Calculations on CoSi2 (space group I4/mcm) with AM05 yield an atomic volume of 12 Å^3/atom. When CoSi2 (Fm-3m) is measured, the volume is 12.87 Å³/atom (diffraction).

With PET-OMat-S (machine-learned potential), we obtain for MgCdHgCuO4 (space group Cm) an atomic volume of 14 Å^3/atom.

With r2SCAN, we obtain for TlNO3 (space group R3m) (remark: doubtful: it relaxed to a cell whose proportions differ from the given one's by over 8%) an atomic volume of 16 Å^3/atom. Experiment gives TlNO3 (Pnma) a volume of 15.61 Å³/atom (300 K, diffraction).

Calculations on InAl2S3 (space group C2/m) with r²SCAN+rVV10 yield an atomic volume of 24 Å^3/atom.

Calculations on MgCuGa (space group P-62m) with r²SCAN+SOC yield an atomic volume of 16 Å^3/atom.

With MS1, we obtain for MgZnS2 (space group I-42d) (+3% [110] uniaxial strain) an atomic volume of 21 Å^3/atom.

Calculations on tungsten diarsenide (WAs2) (space group C2/m) ((001)-plane biaxial strain: +1%) with r2SCAN yield an atomic volume of 17 Å^3/atom.

With PET-OMAD-S (machine-learned potential), we obtain for HgZn5S4Te2 (space group R3) an atomic volume of 23 Å^3/atom.

Calculations on Ti6Nb2Pd3Pt (space group I4mm) with PET-OMAD-S (machine-learned potential) yield an atomic volume of 16 Å^3/atom.

Calculations on VIrO4 (space group Cmmm) with r2SCAN yield an atomic volume of 10 Å^3/atom.

With PBEsol, we obtain for MgHg3O4 (space group Cmcm) an atomic volume of 16 Å^3/atom.

With r²SCAN-L, we obtain for Lu2AgSn (space group Fm-3m) an atomic volume of 24 Å^3/atom.